orthorhombic ordered Cu2Cd0.5Hg0.5Br4 (#38)
functional: optB88-vdW
volume: 27.1 Å³/atom

monoclinic HfNb3Si2Ge2 (#6)
functional: rev-vdW-DF2
volume: 16.7 Å³/atom

orthorhombic ordered Mo0.5W0.5CuRh (#44)
functional: PET-OMat-S (machine-learned potential)
volume: 13.9 Å³/atom

tetragonal Sc2VAsO8 (#82), +1% axial strain in the [001] direction
functional: HSE06
volume: 10.4 Å³/atom

β-Ti3Au
functional: r2SCAN
volume: 16.5 Å³/atom
measured: volume 16.54 Å³/atom (diffraction)

rhombohedral Mg2ScPt9 (#166)
functional: MACE-MPA-0 (machine-learned potential)
volume: 17.6 Å³/atom

trigonal Hf7W6O30 (#143)
functional: HSE06
volume: 13.8 Å³/atom

Fe3CoSi4 (R3)
functional: HSE12s
remark: doubtful
volume: 12.0 Å³/atom

orthorhombic Mg5Zn (#38), (100)-plane biaxial strain: +1%
functional: PET-OMAD-S (machine-learned potential)
volume: 20.9 Å³/atom

orthorhombic Sr2NiAuAl4 (#38), (001)-plane biaxial strain: -3%
functional: MACE-MPA-0 (machine-learned potential)
volume: 21.2 Å³/atom

CrOF2 (C2/c)
functional: r2SCAN
volume: 11.3 Å³/atom

BaMgTe2 (P4/mmm)
functional: HSE06
volume: 36.3 Å³/atom

trigonal Ba2SrAl2SnO9 (#164)
functional: PET-OMat-S (machine-learned potential)
volume: 12.8 Å³/atom

trigonal Pd4CuIn5 (#156)
functional: PET-MAD-S 1.6 (machine-learned potential)
volume: 18.6 Å³/atom

trigonal Fe2Pt (#164), under 5 GPa
functional: HSE06
volume: 13.5 Å³/atom

orthorhombic Mg2NiO4 (#65)
functional: PBEsol
volume: 10.0 Å³/atom

triclinic ordered Sn1.5Ge1.5Cl8 (#1)
functional: r2SCAN+rVV10
volume: 26.0 Å³/atom

orthorhombic ScHfPt4Si2 (#38)
functional: r2SCAN+rVV10
volume: 15.7 Å³/atom

monoclinic Si2CGe (#12)
functional: MS1
remark: doubtful: a label or description may not fit the structure that was computed
volume: 16.3 Å³/atom

orthorhombic LaSeBr (#62)
functional: MACE-MPA-0 (machine-learned potential)
volume: 27.9 Å³/atom

rutile MgF2 (P42/mnm), -2% biaxial strain in the (001) plane
functional: r2SCAN
volume: 10.4 Å³/atom
measured: unstrained MgF2 (P42/mnm): volume 10.87 Å³/atom (diffraction)

trigonal IrSF (#156)
functional: r2SCAN+rVV10
volume: 15.2 Å³/atom

trigonal BScN2 (#164)
functional: r2SCAN+rVV10
volume: 12.0 Å³/atom

monoclinic Sc2GeO5 (#15), +1% axial strain in the [010] direction
functional: r2SCAN
volume: 12.7 Å³/atom
measured: unstrained Sc2GeO5 (C2/c): volume 12.69 Å³/atom (diffraction)